DFT results

We ran PBEsol on CsDyS2 [R-3m] and found that its electronic density of states near the Fermi level (within about 0.2 eV) is 1.489 states/eV per atom, its average Fermi velocity is 0.430 10⁵ m/s, its degree of spin polarisation around EF is -100 % and its max. atomic spin moment ms is 4.820 Bohr magnetons.

We ran PBEsol on HfW3C2N2 [R-3m] and found that its electronic density of states near the Fermi level (within about 0.2 eV) is 0.545 states/eV per atom, its G_Hill is 74.50 GPa, its isotropic Young's modulus in the Voigt–Reuss–Hill (VRH) scheme is 208.3 GPa, its stiffness matrix element C11 is 469.8 GPa, its stiffness matrix element C12 is 241.0 GPa and its stiffness matrix element C13 is 306.1 GPa.

When HfMo2Mn [F-43m] is calculated with vdW-DF-C09, the electronic density of states near the Fermi level (within about 0.2 eV) is 0.747 states/eV per atom and the average Fermi velocity is 4.137 10⁵ m/s.

We ran MS2 on bismuth oxytelluride [I4/mmm] (uniaxial ε_[110] = +1%, ε⊥ = 0) and found that its electronic density of states near the Fermi level (within about 0.2 eV) is 0.058 states/eV per atom.

When CrPt5 [P4/mmm] is calculated with PBEsol+SOC, the electronic density of states near the Fermi level (within about 0.2 eV) is 1.136 states/eV per atom.

We ran HSE06 on In3BN2P2 [P3m1] (1.5 GPa) and found that its electronic density of states near the Fermi level (within about 0.2 eV) is 0.052 states/eV per atom.

We ran PBEsol on TiCo4Ge3 [I4/mmm] (-2.4% isotropic strain within the (001) plane) and found that its electronic density of states near the Fermi level (within about 0.2 eV) is 0.695 states/eV per atom, its degree of spin polarisation around EF is -20.30 %, its max. atomic spin moment ms is 0.512 Bohr magnetons, its strain energy Es is -1.354 meV per atom and its mean biaxial stress (tension positive) is 0.737 GPa.

When Co2Ga3 [P-3m1] is calculated with MS2, the electronic density of states near the Fermi level (within about 0.2 eV) is 0.830 states/eV per atom.

We ran r2SCAN on SnAu [Pm-3m] and found that its electronic density of states near the Fermi level (within about 0.2 eV) is 0.411 states/eV per atom, its average Fermi velocity is 12.93 10⁵ m/s and its energy relative to the P63/mmc phase is 213.2 meV per atom.

When NiAu5In4 [C2/m] is calculated with TM, the electronic density of states near the Fermi level (within about 0.2 eV) is 0.424 states/eV per atom.

We ran rVV10 on ZrMoSe2Te2 [P2/m] and found that its electronic density of states near the Fermi level (within about 0.2 eV) is 0.640 states/eV per atom, its degree of spin polarisation around EF is -5.78 %, its G_Hill is 23.25 GPa, its isotropic Young's modulus in the Voigt–Reuss–Hill (VRH) scheme is 57.42 GPa, its max. atomic spin moment ms is 0.347 Bohr magnetons and its Poisson's ratio (Hill) is 0.235.

We ran r2SCAN on VFeCoRh [Pmmm] (remark: doubtful) and found that its electronic density of states near the Fermi level (within about 0.2 eV) is 0.695 states/eV per atom, its average Fermi velocity is 3.307 10⁵ m/s, its degree of spin polarisation around EF is -84.00 %, its G_Hill is 86.74 GPa, its isotropic Young's modulus in the Voigt–Reuss–Hill (VRH) scheme is 225.9 GPa and its max. atomic spin moment ms is 2.880 Bohr magnetons.

We ran PBEsol on V7Mo2 [C2/m] ((100)-plane biaxial strain: +2.25%, cell clamped out of plane) and found that its electronic density of states near the Fermi level (within about 0.2 eV) is 1.387 states/eV per atom, its strain energy Es is 19.05 meV per atom and its mean biaxial stress (tension positive) is 9.866 GPa.

We ran WC on Hf3Sn [Pm-3m] and found that its electronic density of states near the Fermi level (within about 0.2 eV) is 1.005 states/eV per atom and its average Fermi velocity is 3.096 10⁵ m/s.

When TiMoCo [P3m1] (fixed WMoCo cell) is calculated with mBEEF, the electronic density of states near the Fermi level (within about 0.2 eV) is 1.004 states/eV per atom, the average Fermi velocity is 2.813 10⁵ m/s, the degree of spin polarisation around EF is -8.46 % and the max. atomic spin moment ms is 1.689 Bohr magnetons.

We ran PBEsol on C15 NbCr2 [Fd-3m] (at 3 GPa) and found that its electronic density of states near the Fermi level (within about 0.2 eV) is 1.165 states/eV per atom.

We ran OFR2 on Mn3Sn [Fm-3m] (uniaxial ε_[001] = -4.5%, ε⊥ = 0) (remark: not the ground state) and found that its electronic density of states near the Fermi level (within about 0.2 eV) is 0.880 states/eV per atom, its average Fermi velocity is 2.012 10⁵ m/s, its degree of spin polarisation around EF is 31.84 % and its max. atomic spin moment ms is 2.891 Bohr magnetons. Experimentally, unstrained Mn3Sn (hexagonal, AB-stacked breathing kagome, P63/mmc) has an ordered moment of 3 μB (for Mn, neutron diffraction).

We ran SOGGA on CrPt2 [Immm] (remark: not the ground state; doubtful) and found that its electronic density of states near the Fermi level (within about 0.2 eV) is 0.822 states/eV per atom and its average Fermi velocity is 3.784 10⁵ m/s.

We ran AM05 on Mo2In2C [P63/mmc] and found that its electronic density of states near the Fermi level (within about 0.2 eV) is 0.527 states/eV per atom.

We ran PBEsol on Sr2CdGeN [P21/m] and found that its electronic density of states near the Fermi level (within about 0.2 eV) is 0.452 states/eV per atom, its G_Hill is 25.71 GPa, its isotropic Young's modulus in the Voigt–Reuss–Hill (VRH) scheme is 65.50 GPa, its Poisson's ratio (Hill) is 0.274, its longitudinal sound speed in the polycrystalline material is 4.011 km/s and its speed of sound (shear waves, polycrystal) is 2.239 km/s.

We ran rev-vdW-DF2 on copper(II) oxide [P4/nmm] and found that its electronic density of states near the Fermi level (within about 0.2 eV) is 0.497 states/eV per atom, its average Fermi velocity is 4.800 10⁵ m/s and its energy relative to the Cmce phase is 36.49 meV per atom.

When Nb2RuPt3Si4 [P-4m2] (15 GPa) is calculated with MS-PBEl, the electronic density of states near the Fermi level (within about 0.2 eV) is 0.448 states/eV per atom.

We ran PBEsol on AuCu4Ni2 [P-1] and found that its electronic density of states near the Fermi level (within about 0.2 eV) is 0.531 states/eV per atom, its G_Hill is 58.79 GPa, its isotropic Young's modulus in the Voigt–Reuss–Hill (VRH) scheme is 159.6 GPa, its Poisson's ratio (Hill) is 0.357, its longitudinal sound speed in the polycrystalline material is 4.827 km/s and its speed of sound (shear waves, polycrystal) is 2.274 km/s.

When NiCuAg [Imma] (4.5 GPa) is calculated with HSE06, the electronic density of states near the Fermi level (within about 0.2 eV) is 0.371 states/eV per atom.

When MnCo2Sn [Fm-3m] (+1.5% biaxial strain in the (111) plane) is calculated with r2SCAN, the electronic density of states near the Fermi level (within about 0.2 eV) is 0.496 states/eV per atom, the average Fermi velocity is 4.440 10⁵ m/s, the degree of spin polarisation around EF is 3.08 %, the max. atomic spin moment ms is 3.504 Bohr magnetons, the strain energy Es is 6.665 meV per atom and the mean biaxial stress (tension positive) is 5.277 GPa. Experimentally, unstrained MnCo2Sn (L2_1, Fm-3m) has an ordered moment of 4 μB (for Mn).

We ran rev-vdW-DF2 on Ta6Te3S [Amm2] (at 4 GPa) (remark: doubtful) and found that its electronic density of states near the Fermi level (within about 0.2 eV) is 0.621 states/eV per atom.

When SbTe3 [Cmcm] is calculated with BEEF-vdW, the electronic density of states near the Fermi level (within about 0.2 eV) is 0.529 states/eV per atom.

We ran PBEsol on ordered TaGa0.75Al0.25 [Pmm2] and found that its electronic density of states near the Fermi level (within about 0.2 eV) is 0.231 states/eV per atom, its G_Hill is 79.30 GPa, its isotropic Young's modulus in the Voigt–Reuss–Hill (VRH) scheme is 207.4 GPa, its Poisson's ratio (Hill) is 0.308, its longitudinal sound speed in the polycrystalline material is 4.795 km/s and its speed of sound (shear waves, polycrystal) is 2.526 km/s.

We ran LAK on NbRu4Al3 [P4/mmm] and found that its electronic density of states near the Fermi level (within about 0.2 eV) is 0.492 states/eV per atom.

We ran r2SCAN on MnRhBi3 [Cmmm] and found that its electronic density of states near the Fermi level (within about 0.2 eV) is 0.468 states/eV per atom, its degree of spin polarisation around EF is 1.93 % and its max. atomic spin moment ms is 4.253 Bohr magnetons.

We ran r2SCAN+rVV10 on ScMn2Ga4 [I4/mmm] and found that its electronic density of states near the Fermi level (within about 0.2 eV) is 0.576 states/eV per atom, its degree of spin polarisation around EF is -11.18 % and its max. atomic spin moment ms is 3.224 Bohr magnetons.

When Ti3Ta2NbGe4 [Amm2] (+2% biaxial strain in the (001) plane) is calculated with PBEsol, the electronic density of states near the Fermi level (within about 0.2 eV) is 0.371 states/eV per atom, the strain energy Es is 11.27 meV per atom and the mean biaxial stress (tension positive) is 5.845 GPa.